{"formula": "orthorhombic EuIrAl2", "sg": "Cmcm", "xc": "the Hubbard-I limit (on PBEsol, with multiplets scaled to measurement)", "f ion's valence in the Hubbard-I limit": 2}
{"formula": "cryolite-type Na3YCl6", "sg": "P21/c", "xc": "GGA-PBE", "volume [Å³ per atom]": 26.3, "measured": "volume = 25.23 Å³/atom (293 K, diffraction)"}
{"formula": "orthorhombic NaTiF4", "sg": "Cmmm", "xc": "r²SCAN", "remark": "the magnetic order is undecided", "largest atomic moment [μB]": 0.68, "magnetisation [T]": 0.15, "lead of parallel spins over the best other order [meV per magnetic atom]": 0.0}
{"formula": "LiNbO3-type MnTiO3", "xc": "r2SCAN+U+rVV10", "largest atomic moment [μB]": 4.15, "magnetisation [T]": 0.00, "lead of parallel spins over the best other order [meV per magnetic atom]": -21, "measured": "ordered moment = 3.9 μB (for Mn, at 2 K, by neutron diffraction)"}